With G0W0@PBE, we obtain for BaZnOS [Cmcm] (on the r2SCAN structure) a theoretical minimum direct band gap of 3.89 eV.

Calculations on CdGdCsSe3 [Cmcm] with rVV10 (remark: in its own antiferromagnetic order) yield a net magnetic moment μ of 0.00 Bohr magnetons per atom.

With r²SCAN0, we obtain for RuO2 [Pa-3] a m_spin(Ru) of 1.17 μ_B.

Calculations on Tl6SI4 [P4/mnc] with optB86b-vdW yield an a-axis length of 9.162 angstrom and a cell length c of 9.639 angstrom. In the lab, it shows a = 9.176, c = 9.588 Å (293 K, diffraction).